{"compound": "LuLaO3", "space_group": "R-3", "method": "DFT (PBEsol)", "ΔE_f [eV/atom]": -3.52}
{"compound": "Al3Ga3N4As2", "space_group": "P3m1", "system": "Al-site Pb (next to 3 N), on 1 of 9 sublattice sites", "method": "r2SCAN+SOC", "density of states within about 0.4 eV of the Fermi energy [states/eV per atom]": 0.077}
{"compound": "Sn3Sc10Sb3", "space_group": "P31m", "system": "Sb-site Al, on 1 of 9 sublattice sites", "method": "r2SCAN meta-GGA", "unit-cell parameter a [Å]": 8.408, "cell length c [Å]": 6.025, "average bond length at the dopant site (11 nearest neighbors) [Å]": 3.072, "per-atom volume change ΔV/V_0 [%]": -0.183}
{"compound": "TlFe2S2", "space_group": "I4/mmm", "system": "Fe-site Co, on 1 of 10 sublattice sites", "method": "DFT (PBEsol)", "density of states within about 0.4 eV of the Fermi energy [states/eV per atom]": 0.535}
{"compound": "Ge3O4", "space_group": "P42/mbc", "method": "MACE-MPA-0 (machine-learned potential)", "cell volume per atom [A^3/atom]": 13.5}
{"compound": "PtSrBa", "space_group": "P3m1", "system": "(11-20) slab, 8.8 Å thick film", "method": "DFT (PBEsol)", "γ_surf [J m⁻²]": 0.59}
{"compound": "rutile GeO2", "space_group": "P42/mnm", "system": "O-site H, on 1 of 16 sublattice sites", "method": "r2SCAN meta-GGA", "unit-cell parameter a [Å]": 4.466, "cell length c [Å]": 2.878, "average bond length at the dopant site (3 nearest neighbors) [Å]": 1.939, "per-atom volume change ΔV/V_0 [%]": 2.780}
{"compound": "Si2N2O", "space_group": "Cmc21", "system": "Sb substituting for O, 25% Sb", "method": "HSE06 hybrid DFT", "remark": "doubtful", "highest spin moment of any atom [μB]": 0.324}
{"compound": "GaScY2N4", "space_group": "C2/m", "system": "(0 1 0) slab, 8.1 Å thick film", "method": "HISS+SOC", "IP [eV]": 4.15}
{"compound": "SnV6Ge", "space_group": "Pm-3", "method": "BEEF-vdW", "density of states within about 0.4 eV of the Fermi energy [states/eV per atom]": 1.371}
{"compound": "BaPt3", "space_group": "R-3m", "method": "HSE06 hybrid DFT", "density of states within about 0.2 eV of the Fermi energy [states/eV per atom]": 0.439}
{"compound": "CdCu2GeSe3Te", "space_group": "Cm", "system": "Te-site P, on 1 of 4 sublattice sites", "method": "r2SCAN meta-GGA", "calculated largest energy gap near the Fermi level [eV]": 0.206, "calculated HOMO-LUMO gap [eV]": 0.000}
{"compound": "CaHfO3", "space_group": "R-3", "system": "(11-20) surface, 11.0 Å film", "method": "DFT-LDA", "remark": "doubtful: it includes the strain energy of another functional's geometry", "γ_surf [J m⁻²]": 1.50}
{"compound": "rock-salt ZnO", "system": "Zn-site Fe, on 1 of 16 sublattice sites", "method": "r2SCAN+rVV10", "remark": "doubtful: the moment doesn't fit the electron count, so bands are partly filled on this k-mesh", "calculated largest energy gap near the Fermi level [eV]": 0.986, "calculated HOMO-LUMO gap [eV]": 0.000, "lab value": "undoped ZnO (phase not stated): band gap 3.37 eV (intrinsic ZnO)"}
{"compound": "BiLuO2", "space_group": "R-3m", "system": "(11-20) slab, 6.8 Å thick film", "method": "r2SCAN meta-GGA", "conduction band minimum below the vacuum level [eV]": 2.63}
{"compound": "CuSc2Ge2", "space_group": "C2/m", "system": "(0 1 0) slab, 8.1 Å thick film", "method": "DFT (PBEsol)", "γ_surf [J m⁻²]": 1.76}
{"compound": "TiTaAl", "system": "(10-10) film, about 8 Å thick, with In for the outermost Al", "method": "r2SCAN meta-GGA", "density of states within about 0.2 eV of the Fermi energy [states/eV per atom]": 0.776}
{"compound": "CuNbO3", "space_group": "P-1", "method": "DFT (PBEsol)", "B_0 [GPa]": 54}
{"compound": "TiNaCs2Br6", "system": "film, in (110) orientation,, approximately 8 Å thick, with Cl on the outermost Br sites", "method": "r2SCAN meta-GGA", "highest spin moment of any atom [μB]": 0.863}
{"compound": "TiZr2HfO8", "space_group": "P-42m", "system": "neutral Li interstitial, calculated in a cell of 24 atoms", "method": "r2SCAN+rVV10", "M_tot per cell [μB]": 1, "highest spin moment of any atom [μB]": 0.459}
{"compound": "Ru4TaTi3", "space_group": "P4/mmm", "system": "neutral Ta vacancy, 32-atom host supercell, chemical potentials taken from the elemental phases", "method": "DFT (PBEsol)", "energy of formation [eV]": 2.10}
{"compound": "PtNi3Rh4Ge4", "space_group": "P-43m", "method": "DFT (PBEsol)", "calculated VBM–CBM gap [eV]": 0.00}
{"compound": "Ga6P5Sb", "space_group": "Cm", "system": "Pb substituting for Ga (site 1 of 4), 1 in 18", "method": "PBEsol+D3(BJ)", "remark": "doubtful: it includes the strain energy of another functional's geometry", "substitution energy E_sub [eV]": 1.63}
{"compound": "tau-Al3Co20B6", "method": "DFT-LDA", "density of states within about 0.4 eV of the Fermi energy [states/eV per atom]": 1.196, "spin polarization near the Fermi level [%]": -36.98, "highest spin moment of any atom [μB]": 1.051, "lab value": "ordered moment 0.6 μB (for Co, thermomagnetic measurement)"}